* AgLiCuS2 (I-4m2, #119): SevenNet-0 (machine-learned potential) volume per atom 16.5 Å^3/atom
* TaNbRu2 (P4/mmm), +2.25% biaxial strain in the (001) plane: GGA-PBEsol volume per atom 15.8 Å^3/atom
* NiRu (P4/mmm, #123): r2SCAN meta-GGA volume per atom 12.1 Å^3/atom
* W3MoCrN5 (P3m1, #156): SevenNet-l3i5 (machine-learned potential) volume per atom 10.1 Å^3/atom
* zirconium carbosulfide MAX phase: PET-OMAD-S (machine-learned potential) volume per atom 15.0 Å^3/atom [measured: volume 15.12 Å³/atom (diffraction)]
* W3MoSe12 (P4/mmm, #123): GGA-PBE volume per atom 30.3 Å^3/atom
* TaCu (P4/mmm, #123): GGA-PBE volume per atom 15.1 Å^3/atom
* Au10CdSn (C2), +0.75% biaxial strain in the (001) plane: GGA-PBEsol volume per atom 17.9 Å^3/atom
* Ni3Ag3Sn2 (P4mm, #99), at 2 GPa: GGA-PBEsol volume per atom 15.0 Å^3/atom
* Sc2FeAlO6 (Fm-3m, #225): PET-OMat-S (machine-learned potential) volume per atom 10.0 Å^3/atom
* Hf4S5TeSe2 (Cm): PET-OMat-S (machine-learned potential) volume per atom 25.2 Å^3/atom
* rock-salt NaCl (Fm-3m): GGA-PBE volume per atom 23.1 Å^3/atom [measured: volume 21.99 Å³/atom (293 K, diffraction)]